Calculations on cuprite Cu2O with RPBE yield a V/N of 14 Å³/atom. In the lab, it shows a volume of 12.96 Å³/atom (diffraction).